DFT results

DFT (PBEsol) gives MoCoSi<sub>4</sub> [Cmmm, #65] a lattice constant a of 4.441 Å, a lattice constant b of 7.621 Å, a lattice constant c of 4.498 Å, a density of 5.829 g/cm³, a mean distance to the nearest neighbour of 2.517 Å and a mean distance from Co to its 10 nearest neighbours of 2.563 Å. SevenNet-l3i5 (machine-learned potential) gives a (11-20)-oriented surface of NiCoSi<sub>4</sub> [R-3m, #166] (slab thickness = 7.5 Å) a surface energy of 1.4 J/m2. DFT (PBE) predicts that GaIn<sub>3</sub>P<sub>2</sub>As<sub>2</sub> [Pm, #6] (remark: doubtful: it includes the strain energy of another functional's geometry) has an energy of mixing from In2PAs and Ga2PAs in the Pmn21 structure of 21.96 meV/atom. r2SCAN meta-GGA gives a neutral silicon antisite on the nickel site (site 3 of 3) in Ni<sub>3</sub>CoSi<sub>4</sub> [Pm, #6] (supercell size: 32 atoms) a density of states within about 0.4 eV of the Fermi level of 0.298 states/eV per atom. DFT (PBEsol) gives CuCo [P-6m2, #187] (remark: without LO-TO splitting) a highest zone-center phonon frequency of 279 cm-1. PBE+D3(BJ) gives Cs2AgBiBr6 [Fm-3m] a formation energy of -1.4 eV/atom. DFT-LDA gives a neutral potassium-site vacancy in potassium tetrachloropalladate [P4/mmm, #123] (28-atom simulation cell, +0.75% equibiaxial strain parallel to (001)) a net spin moment of the cell of 0.982 μB and a largest spin moment on one atom of 0.128 μB. MACE-MPA-0 (machine-learned potential) gives Sr4Sb4BiP3 [I4mm] a formation energy of -0.6 eV/atom. DFT (PBE) predicts that a sheet of Sc2Te3 [R-3m] (2 layers) has a calculated band gap of 0.3 eV. HSE06 hybrid DFT predicts that a freestanding sheet of rhombohedral bismuth(III) selenide (1-layer) has an electron affinity of 4.9 eV. DFT (PBE) predicts that a sheet of Na2ReI4Br2 (remark: doubtful: it includes the strain energy of another functional's geometry) has an energy of mixing from Na2ReI6 and Na2ReBr6 as such sheets of 1.440 meV/atom. HSE06 hybrid DFT predicts that a (001)-oriented surface of strontium [Fm-3m, #225] (slab thickness = 9.0 Å) has a calculated band gap of 0.0 eV. Experimentally, bulk Sr (Fm-3m) has a band gap of 0 eV (a metal, no gap). DFT-LDA gives Ge<sub>2</sub>Sb<sub>2</sub>SeS<sub>4</sub> [Cm, #8] a density of 4.901 g/cm³, a mean distance to the nearest neighbour of 2.576 Å, a lattice constant a of 12.18 Å, a lattice constant b of 5.421 Å, a lattice constant c of 8.561 Å and a β of the conventional cell of 134.4 °. DFT (PBEsol) predicts that the (11-20) surface of MgCuZnO3 [P3m1] (8.0 Å film) has a mean distance to the nearest neighbour of 1.894 Å, a distance between the film's outermost nuclei of 6.522 Å and a shortest distance between two atoms of 1.814 Å. BLYP predicts that arsenic on the nitrogen site (next to 4 Hf and 2 Ti) in TiHfN<sub>2</sub> [P4/mmm, #123] (12.5% As-doped) has a density of states within about 0.4 eV of the Fermi level of 0.410 states/eV per atom. PBE+D3(BJ) predicts that a freestanding sheet of Sb<sub>2</sub>SeTe<sub>2</sub> [R3m, #160] (3 layers thick) has a cleavage energy of 0.5 J/m2. MACE-MPA-0 (machine-learned potential) predicts that ZnCdSiO<sub>4</sub> [Imma, #74] has a bulk modulus of 159 GPa. DFT (PBE) gives a neutral titanium-site vacancy in Al<sub>4</sub>WTi [Amm2, #38] (supercell size: 36 atoms) a density of states within about 0.4 eV of the Fermi level of 0.557 states/eV per atom. RPBE gives the (110) surface of L10 FePd [P4/mmm] (9.4 Å film) (remark: doubtful: it includes the strain energy of another functional's geometry) a surface energy of 1.6 J/m2. SevenNet-l3i5 (machine-learned potential) gives SnTiO<sub>4</sub> [I4<sub>1</sub>/a, #88] a volume of 11 Å³/atom. DFT (PBE) predicts that a (11-20)-oriented surface of GaInNAs [P3m1, #156] (slab thickness = 3.7 Å) has an electron affinity of 3.8 eV. DFT (PBE) predicts that Ge<sub>2</sub>SnSi<sub>3</sub>N<sub>8</sub> [Pm, #6] has a mean electron effective mass of 0.37 m_e. DFT (PBEsol) predicts that a (110)-oriented surface of zinc telluride [F-43m, #216] (slab thickness = 8.7 Å) has an ionization energy of 5.2 eV. When it is measured, the ionisation energy is 5.76 eV ((110) face). r2SCAN meta-GGA predicts that Ti<sub>6</sub>CN<sub>5</sub> [Cmmm, #65] has a density of states within about 0.4 eV of the Fermi level of 0.381 states/eV per atom. DFT (PBEsol) predicts that rutile WO2 [P42/mnm] has a lattice constant a of 4.954 Å, a lattice constant c of 2.672 Å, a density of 10.93 g/cm³, a mean distance to the nearest neighbour of 1.965 Å and a shortest distance between two atoms of 1.965 Å. In the lab, WO2 (monoclinic, P21/c) shows a density of 10.8 g/cm³ (298 K). DFT (PBEsol) predicts that MnP-type palladium monogermanide [Pnma, #62] has a density of 9.396 g/cm³, a mean distance to the nearest neighbour of 2.484 Å, a lattice constant a of 5.716 Å, a lattice constant b of 3.568 Å, a lattice constant c of 6.205 Å and a mean distance from Ge to its 8 nearest neighbours of 2.657 Å. In the lab, PdGe (Pnma) shows a = 5.8, b = 3.5 Å (powder, X-ray diffraction, on the paper's own axes). r2SCAN meta-GGA predicts that Be2YN2Br [P-6m2] (remark: doubtful) has a density of states within about 0.4 eV of the Fermi level of 0.199 states/eV per atom. r2SCAN meta-GGA predicts that a neutral phosphorus-site vacancy in NbTaAsP [Imm2, #44] (supercell size: 36 atoms) has a mean outward shift of the defect site's first shell of neighbours of 0.024 Å and a largest shift of a host atom of 0.060 Å. DFT (PBEsol) predicts that the (010) surface of InAlO3 [Cc] (12.3 Å film) (remark: doubtful: it includes the strain energy of another functional's geometry) has a surface energy of 1.3 J/m2. DFT (PBEsol) gives a (11-20)-oriented surface of SnAu<sub>2</sub>La<sub>2</sub>As [P-6m2, #187] (slab thickness = 4.7 Å) (remark: doubtful) a density of states within about 0.2 eV of the Fermi level of 0.475 states/eV per atom. PBE+D3(BJ) gives a freestanding sheet of Al<sub>2</sub>SSe (remark: doubtful) an ionization energy of 6.1 eV. DFT (PBEsol) gives Pd substituting for Pt in PtIn2 [Fm-3m] (1 in 8) a density of states within about 0.4 eV of the Fermi level of 0.410 states/eV per atom.